Calculated properties

Crystal  Space group  System  Method  Remark  Result  experiment
PbRuO3  Pnma  -  r2SCAN  -  net magnetic moment μ 0.4 μB/atom  -
TiSnPtSe6  P3m1  +2% uniaxial strain along [1-100]  r2SCAN+D3(BJ)  -  volume 23 A^3/atom  -
CdZn4S2Se3  Imm2  -  DD-RSH-CAM  -  computed Eg^dir 2.908 eV  -
Lu2AlNbO7  Cm  +0.8% biaxial strain in the (001) plane  AM05  -  computed energy band gap 4.0 eV  -
YHf4Co5  P4/mmm  -  PET-OMat-S (machine-learned potential)  -  modulus of rigidity (Hill average) 52.15 GPa; aggregate Young's modulus Y (VRH) 138.1 GPa; c11 211.6 GPa; c12 90.79 GPa; c13 93.80 GPa; c33 199.2 GPa  -
C28H22O2S4  P21/c  at 4 GPa  rVV10  without LO-TO splitting  maximum zone-center phonon frequency (no LO-TO splitting) 3190 cm-1  -
ZrSnS2Se2  -  nanosheet, +0.5% biaxial strain in its plane  r2SCAN  -  strain-induced change in total energy 0.436 meV/atom; avg. in-plane σ2D (tension > 0) 0.402 N/m  -
Ti4Mo3  I4/mmm  -  PET-OMat-S (machine-learned potential)  -  heat of formation -0.1 eV per atom  -
carbon dioxide phase III  -  -  BEEF-vdW  without LO-TO splitting  maximum zone-center phonon frequency (no LO-TO splitting) 2359 cm-1  CO2 (alpha-CO2 (cubic), Pa-3): highest zone-centre phonon = 2344 cm⁻¹ (film, 65 K, infrared transmission spectroscopy)
UNi5  F-43m  -  PET-OMat-S (machine-learned potential)  -  frequency of the lowest Γ-point optical mode (negative values denote imaginary frequencies) 70.25 cm-1  -
Cu3TeSe3Br  R3m  -  r2SCAN  -  heat of formation -0.2 eV per atom  -
PdIn5  P4/mmm  +1.5% uniaxial strain along [110], other dimensions held  PBEsol  -  mean density of states in a window of roughly ±0.2 eV centred on EF 0.381 states/eV per atom; strain-induced change in total energy 1.237 meV/atom; uniaxial stress (+ tensile, − compressive) 1.106 GPa  -
Hg3Zn2S5  R3m  -  Stillinger-Weber (force field)  -  bulk elastic modulus 83 GPa  -
Fe2Si  P-3m1  spins ferromagnetic  PBEsol  -  mean density of states in a window of roughly ±0.4 eV centred on EF 0.685 states/eV per atom; spin polarization around the Fermi energy 21.28 %; max. atomic spin moment ms 2.520 μ_B  -
Ga2S3  I41md  -1% uniaxial strain along [001]  mBJ  -  direction-averaged hole mass mh (harmonic mean) 0.920 m0  -
ScGe2BiTe5  P3m1  -3% biaxial strain in the (0001) plane  rev-vdW-DF2  -  direction-averaged hole mass mh (harmonic mean) 0.200 m0; strain-induced change in total energy 14.16 meV/atom; mean biaxial stress (tension positive) -2.605 GPa  -
Lu2ZnSi  P4/mmm  -  r2SCAN  -  frequency of the lowest Γ-point optical mode (negative values denote imaginary frequencies) 65.98 cm-1  -
PtTaF6  C2/m  -3.6% biaxial strain in the (100) plane  rev-vdW-DF2  -  mean density of states in a window of roughly ±0.2 eV centred on EF 0.507 states/eV per atom; strain-induced change in total energy 5.279 meV/atom; mean biaxial stress (tension positive) -1.428 GPa  -
Sr3NbN3  Cmcm  -  PBEsol  -  bulk elastic modulus 73 GPa  -
Mg2YBiO6  R3  -  HSE06  doubtful  direction-averaged hole mass mh (harmonic mean) 4.066 m0  -
Pt2Ag5Au5  Pmmm  +2% uniaxial strain along [010]  r2SCAN  -  volume 17 A^3/atom  -
LaAg5  F-43m  -  r2SCAN+SOC  -  mean density of states in a window of roughly ±0.2 eV centred on EF 0.533 states/eV per atom  -
Ba3W2O9  R-3m  at 1.5 GPa  PBEsol  -  computed Eg^dir 2.774 eV  -
PbSrTi2O6  P4/mmm  -  PBEsol  doubtful  CBM effective mass 0.61 m0  -
IrTi4Al5  P4/mmm  -  PBEsol  -  volume 15 A^3/atom  -
Zr3TiCo4Ge4  Pm  +0.8% uniaxial strain along [100]  PBEsol+DMFT  -  largest long-lived d-shell local moment in the paramagnetic state 0.218 μ_B; largest equal-time local magnetic moment of any d shell 1.618 μ_B; QP mass enhancement 1.298  -
Zr2V2C3  R3m  -  PBEsol  -  heat of formation -0.6 eV per atom  -
monoclinic Cr3Te4  -  -  PET-OMat-S (machine-learned potential)  -  volume 25 A^3/atom  -
Y3Sc3AsS5  Cm  -  PET-MAD-S 1.6 (machine-learned potential)  -  heat of formation -2.1 eV per atom  -
VRh  P4/mmm  +1.12% shear strain between [110] and [001]  HISS  -  mean density of states in a window of roughly ±0.2 eV centred on EF 0.726 states/eV per atom; mean Fermi speed 6.388 10⁵ m/s; strain-induced change in total energy 0.382 meV/atom; shear stress σs 0.933 GPa  -
KZnP  P-6m2  on the lattice of RbZnP  optB88-vdW  -  modulus of rigidity (Hill average) 25.06 GPa; aggregate Young's modulus Y (VRH) 61.06 GPa; c11 104.6 GPa; c12 30.44 GPa; c13 7.05 GPa  -
Sn2BiNbO6  R3  +4.5% uniaxial strain along [11-20]  LDA  doubtful  CBM effective mass 1.20 m0  -